First-principles data

Calculations on GaAl₃AsSb₃ [Amm2] with GGA-PBEsol yield a volume per atom of 27.5 Å³/atom.

With HSE06 hybrid DFT, we obtain for Ta8SiGe3 [P422] a volume per atom of 16.5 Å³/atom.

With GGA-PBEsol, we obtain for Mg₂SSe [P4̄m2] a volume per atom of 24.3 Å³/atom.

With r²SCAN+rVV10, we obtain for AlS (aluminum monosulfide) [R3̄m] a volume per atom of 21.8 Å³/atom.

With EAM (force field), we obtain for purple plague (AuAl2) [Fm-3m] (-0.5% biaxial strain in the (111) plane) a volume per atom of 20.2 Å³/atom. Experiment gives unstrained AuAl2 (Fm-3m) a volume of 18.00 Å³/atom (diffraction).

Calculations on HfMo₂O₈ (hafnium molybdate) [P3̄m1] ((0001)-plane biaxial strain: -2.4%) with HSE06+D3 yield a volume per atom of 16.3 Å³/atom.

With revTPSS, we obtain for HfFeIrIn [F4̄3m] a volume per atom of 15.7 Å³/atom.

With r2SCAN meta-GGA, we obtain for ZnCd₂C₃N₆ [C2/m] a volume per atom of 12.3 Å³/atom.

With PET-OMat-S+D3(BJ) (machine-learned potential), we obtain for In5PAs3Sb [R3m] a volume per atom of 29.2 Å³/atom.

With r2SCAN meta-GGA, we obtain for Ir2GeSb [Pmc21] a volume per atom of 17.4 Å³/atom.

Calculations on Ba₂HFI₂ [P4̄m2] with r²SCAN+rVV10 yield a volume per atom of 28.4 Å³/atom.

With MACE-MPA-0 (machine-learned potential), we obtain for BaCd3Te4 [P4/mmm] a volume per atom of 33.5 Å³/atom.

With r2SCAN meta-GGA, we obtain for Pd₂AgGa [I4/mmm] a volume per atom of 15.2 Å³/atom.

With GGA-PBEsol, we obtain for FeRuPt₂ [P4/mmm] a volume per atom of 13.8 Å³/atom.

Calculations on ZrTi2CuIn2 [I4/mmm] with GGA-PBEsol yield a volume per atom of 17.8 Å³/atom.

With r²SCAN+SOC, we obtain for Ti₆PtAs₂ [P6̄2m] a volume per atom of 16.3 Å³/atom.

Calculations on BeGePAs [I2₁2₁2₁] with r2SCAN meta-GGA yield a volume per atom of 18.6 Å³/atom.

Calculations on Al4PN2Sb [Pm] with HSE06 hybrid DFT yield a volume per atom of 15.6 Å³/atom.

Calculations on Sc4AgZn [P4/mmm] with GGA-PBEsol yield a volume per atom of 20.6 Å³/atom.

Calculations on HfV₂C₂ [R3̄m] with r²SCAN+rVV10+SOC yield a volume per atom of 11.5 Å³/atom.

Calculations on Ta₂Se₃ [P2₁/m] ((010)-plane biaxial strain: -2%) with GGA-PBEsol yield a volume per atom of 18.9 Å³/atom.

With GGA-PBEsol, we obtain for Ge2Sn3Si2C [Amm2] a volume per atom of 22.8 Å³/atom.

Calculations on NaHSe (sodium hydrogen selenide) [R3m] with optPBE-vdW yield a volume per atom of 19.8 Å³/atom.

Calculations on Zr₂AgAl₂ [P4/mbm] with r2SCAN meta-GGA yield a volume per atom of 19.1 Å³/atom.